Simulation summary

1. wurtzite CdTe (P63mc), at 1.5 GPa: DFT-PBEsol average volume per atom 33.2 A^3/atom; vs measured: CdTe (F-43m) at ambient pressure: volume = 34.01 Å³/atom (diffraction)
2. CaCuAlSb2 (P3m1): DFT-PBEsol average volume per atom 25.3 A^3/atom
3. CaPdCoAs2 (I-4m2): DFT-PBE average volume per atom 18.1 A^3/atom
4. Cd5HgS5Se (P3m1), at 0.5 GPa: SevenNet-0+D3(BJ) (machine-learned potential) average volume per atom 25.8 A^3/atom
5. InAgS (Cmme): PET-MAD-S 1.6 (machine-learned potential) average volume per atom 29.6 A^3/atom
6. Al2PBi (R3m): DFT-PBE average volume per atom 26.5 A^3/atom
7. GdNi5 (P6/mmm), -3% uniaxial strain along [11-20]: DFT-PBEsol average volume per atom 13.0 A^3/atom; vs measured: unstrained GdNi5 (P6/mmm): volume = 13.79 Å³/atom (diffraction)
8. CdZnSn2O6 (R3): SevenNet-0 (machine-learned potential) average volume per atom 12.7 A^3/atom
9. CuPt-ordered InGaAs2, +0.8% biaxial strain in the (0001) plane: PET-OMat-S (machine-learned potential) average volume per atom 27.1 A^3/atom
10. Li4MgZnSiGeO8 (Pm), at 3 GPa: rigid-ion Morse (force field) average volume per atom 10.3 A^3/atom
11. Al3As2PO12 (C2), -1.6% uniaxial strain along [001]: CHGNet 0.3.0 (machine-learned potential) average volume per atom 14.6 A^3/atom
12. 3C-carborundum, +1% uniaxial strain along [001]: DFT-PBEsol average volume per atom 10.5 A^3/atom; vs measured: unstrained SiC (F-43m): volume = 10.35 Å³/atom (diffraction)